DFT results

Sr24TaV15O64 [R3m]; r2SCAN meta-GGA; total magnetic moment per atom 0.00 Bohr magnetons per atom
GeSiTe₃ [P1̄]; HSE06 hybrid DFT; computed Eg (direct) 1.82 eV; computed band gap with SOC 1.73 eV
BaSrTi₂O₆ [I4mm]; G0W0 from r2SCAN (with r2SCAN's spin-orbit coupling added); computed minimum direct band gap (G0W0+SOC) 3.56 eV; computed difference between the direct and fundamental band gaps (G0W0+SOC) 0.00 eV
MnAl₂O₄ spinel; r2SCAN+U+rVV10; modulus of elasticity in shear 84 GPa; Young's modulus 221 GPa; vs measured: shear modulus 88.7 GPa (single crystal, Brillouin scattering)
Fe₂Co₁₃ [P1̄], (1̄13) facet; r2SCAN meta-GGA; work function Φ 5.05 eV
SrGa₂Te₂Se₂ [Cccm]; r2SCAN+rVV10; mean atomic volume 29.9 Å³/atom
Ti₄TaIr [C2/m]; r2SCAN meta-GGA; E_form -0.39 eV atom⁻¹
Ca₅Ge₃O₁₁ [P1̄]; HSE06 with spin-orbit coupling; offset of the lowest direct bandgap above the fundamental bandgap (HSE06 hybrid functional with spin–orbit interaction) 0.00 eV; decrease in the HSE06 bandgap on including SOC 0.00 eV
Ca₆Sn₂O [Fm3̄m], Mg interstitial; the study of a defect (r2SCAN, against HSE06's band edges); defect formation energy (DFE) with EF at the center of the band gap, under defect-favoring growth conditions 2.99 eV; midgap interstitial formation energy E_form relative to the elemental phase 2.80 eV
MnAsS₃ [C2/m], (331̄) facet; r2SCAN+rVV10; surface formation energy 0.43 J m-2
CuGaSnSe4 [I-4]; an optimally tuned hybrid (PBE-based, with a spin-orbit correction); computed Eg^dir − Eg (optimally tuned hybrid) 0.00 eV
LaSnO [P4/nmm], (102) facet; RPBE; DFT-RPBE adsorption energy E_ads of C 3.49 eV
Hf2NiAl3 [R-3m]; RPBE (remark: −2.22 eV on another face); DFT-RPBE adsorption energy E_ads of O -2.62 eV
NiB [Cmcm], (111) surface; r2SCAN meta-GGA (remark: on (111), N next to B, H to Ni); dissociation barrier of adsorbed NH₃ (r2SCAN) 1.08 eV; NH₃ dissociation barrier starting from the gas-phase molecule at the r2SCAN level 0.18 eV; energy of the NH₃ dissociation transition state with the r2SCAN functional 0.185 eV
La₂N [R3̄m], (0001) facet; r2SCAN+rVV10; work function Φ 3.49 eV
CdSc₂Te₄ [Fd3̄m]; HSE06 hybrid DFT; computed Eg (direct) 0.53 eV; computed band gap with SOC 0.21 eV
Cu₂Sn [P4/nmm], (001) facet; r2SCAN meta-GGA; work function Φ 4.59 eV
Hg₃SeS₂ [C2]; the study of doping limits (r2SCAN+rVV10, against HSE06's band edges); p-type pinning energy relative to the VBM -0.06 eV; n-type Fermi-level pinning position below the conduction band edge 0.07 eV; lower of the n-type and p-type doping limits -0.06 eV
Ag₃BO₃ [R3̄c]; DD-r2SCANH with spin-orbit coupling; offset of the lowest direct gap above the band gap computed with DD-r²SCANH 0.14 eV
FeCo₅ [Cmmm], (151) facet; r2SCAN meta-GGA; surface formation energy 2.67 J m-2
Pd₅HgSb [P4/mmm], (211) facet; r2SCAN meta-GGA; work function Φ 4.60 eV
Hf₃Sn₂ [P4/mbm], (301) facet; r2SCAN meta-GGA; surface formation energy 1.45 J m-2
Ba₄Nb₂₅O₄₀ [P2/m]; r2SCAN meta-GGA; mean atomic volume 13.1 Å³/atom
zinc-blende ZnSe [F4̄3m]; r2SCAN+rVV10; elongation of the equilibrium crystal habit 1; flatness of the equilibrium crystal shape 1; area fraction of the dominant facet family in the Wulff shape 98 %; average surface energy of the equilibrium crystal shape 0.56 J m-2; formation energy of a 5-nanometer particle -0.725 eV atom⁻¹; Wulff shape sphericity Ψ 0.91; vs measured: surface energy 0.6 J/m² ((110) face, fracture energy, fracture experiments)
Li₄TiO₄ [Cmcm]; r2SCAN meta-GGA; total magnetic moment per atom 0.00 Bohr magnetons per atom
Mn3Pt5 [Cmmm]; r2SCAN meta-GGA; computed band gap 0.00 eV
Sc₆Pt₅ [I4/mmm]; r2SCAN+rVV10; mean atomic volume 18.1 Å³/atom
Pd₄In₃ [R3̄]; r2SCAN meta-GGA; K0 126 GPa
Cs₅P₂I [I4/mcm], (001) facet; r2SCAN+rVV10; valence band maximum below the vacuum level 1.89 eV
KAg [R3̄m]; rev-vdW-DF2; energy per unit area required to peel a layer from the bulk 10.17 meV Å⁻²
MnFeB₃ [Cmcm], (131) facet; RPBE (remark: on (131), next to B, Fe and Mn); activation barrier Ea for dissociating gaseous N₂ on the surface, calculated with the RPBE functional 2.61 eV
TaNb2Re [Immm]; r2SCAN meta-GGA; total magnetic moment per atom 0.00 Bohr magnetons per atom